## AlIrTh(10-10) surface [#189], 18.5 Å thick film
MS0 results
vacuum work function: 2.92 eV

## La9ScSn2 [P4/mmm], neutral Sn vacancy, 24-atom cell
DFT-PBEsol results
near-Fermi-level density of states (DOS, window half-width ≈ 0.4 eV): 1.407 states/eV per atom

## Bi2MnMgS4Br2(100) surface [#12], 12.5 Å thick film
r2SCAN+rVV10 results
remark: not the ground state; doubtful: it includes the strain energy of another functional's geometry
surface energy per unit area: 0.53 J m-2

## Al2GaAs2Sb(010) surface [#44], 18.5 Å thick film
DFT-HSE06 results
calculated lowest direct bandgap: 1.752 eV

## SnInSc4C2 [#187], Ta dopant on a Sc site (site 1 of 2), 1 of 16 replaced
mBEEF results
remark: doubtful: it includes the strain energy of another functional's geometry
energy of substitution: 0.26 eV

## InIr2Ca2(100) surface [#127], 13.7 Å thick film
DFT (LDA) results
vacuum work function: 2.46 eV

## NbNi [P4/mmm], (110) surface, 3.8 Å film
optB88-vdW results
remark: doubtful: it includes the strain energy of another functional's geometry
surface energy per unit area: 2.26 J m-2

## Sn2SbSe4(100) surface [#43], 10.4 Å thick film
DFT-r2SCAN results
surface energy per unit area: 0.25 J m-2

## SrCa2In2Ge [Cmcm]
DFT-r2SCAN results
near-Fermi-level density of states (DOS, window half-width ≈ 0.4 eV): 0.416 states/eV per atom

## GaBiO3(001) surface [#54], 9.9 Å thick film
PET-OMat-S+D3(BJ) (machine-learned potential) results
surface energy per unit area: 1.42 J m-2

## β-zinc pyrovanadate
DFT-PBEsol results
D_calc: 4.326 g/cm³
nearest-neighbor distance averaged over all atoms: 1.770 Å
unit cell dimension a: 6.425 Å
b-axis length: 8.508 Å
c: 4.988 Å
β angle of the conventional unit cell: 104.0 degrees

## alpha-PbO [P4/nmm], Cr substituting for Pb, 1 in 16
DFT-r2SCAN results
remark: doubtful: differences from other cells or methods may come from unequal k-meshes, smearings or other settings
max. atomic spin moment m_s: 3.047 μB

## ordered Ba0.75Ca0.25Te [#65], neutral native Ca interstitial, 32-atom simulation cell
DFT-r2SCAN results
largest displacement of a host atom: 0.449 Å

## NbHf4TiC6 [#156], W dopant on a Hf site (site 1 of 4), 1 of 16 replaced
DFT-PBEsol results
near-Fermi-level density of states (DOS, window half-width ≈ 0.4 eV): 0.219 states/eV per atom

## ordered Mg0.5Zn0.5In2O4 [#160]
DFT-HSE06 results
calculated widest DOS gap near the Fermi level E_F: 2.860 eV
calculated E_gap (HOMO-LUMO): 2.860 eV

## OsCsNO3 [#62]
DFT-r2SCAN results
volume: 20.6 A^3/atom
measured: volume 20.53 Å³/atom (diffraction)

## MgSr4Ba5(110) surface [#123], 12.3 Å thick film
HISS results
remark: doubtful: it includes the strain energy of another functional's geometry
surface energy per unit area: 0.33 J m-2

## Nb3Ca2O8 [#12], neutral vacancy on the O sublattice (next to 2 Nb), supercell size: 26 atoms, reference: pure elements
DFT-HSE06 results
remark: doubtful: it includes the strain energy of another functional's geometry
formation energy: 5.60 eV

## ordered BeHg0.5Zn0.5Te2(11-20) surface [#156], 8.3 Å thick film
DFT-PBEsol results
calculated lowest direct bandgap: 1.716 eV

## ordered CaNi2P0.5As1.5 [#115], Se dopant on a P site, 1 of 4 replaced
DFT-r2SCAN results
unit cell dimension a: 4.109 Å
c: 9.429 Å
average nearest-neighbor distance at the 4-coordinate dopant site: 2.429 Å
change in average atomic volume: 1.164 %

## In2Al2Cu2Fe [#22]
DFT-r2SCAN results
D_calc: 6.826 g/cm³
nearest-neighbor distance averaged over all atoms: 2.590 Å
mean interatomic distance between aluminum and its 11 nearest neighbouring atoms: 2.816 Å
mean interatomic distance between indium and its 11 nearest neighbouring atoms: 2.832 Å

## Ni3Ru7 [#187], Pt dopant on a Ru site (site 4 of 4), Pt doping level: 4.76%
DFT-PBEsol results
near-Fermi-level density of states (DOS, window half-width ≈ 0.4 eV): 1.132 states/eV per atom
spin polarisation near the Fermi level: -17.99 %
total spin moment m_s of the cell: 3.687 μB
max. atomic spin moment m_s: 0.577 μB

## RuAl8 [I4/mmm], (101) surface, 14.2 Å film
r2SCAN-L results
calculated energy gap: 0.00 eV

## CsKPdH2 [I4mm], (110) surface, 12.0 Å film
DFT-r2SCAN results
ionization energy: 2.91 eV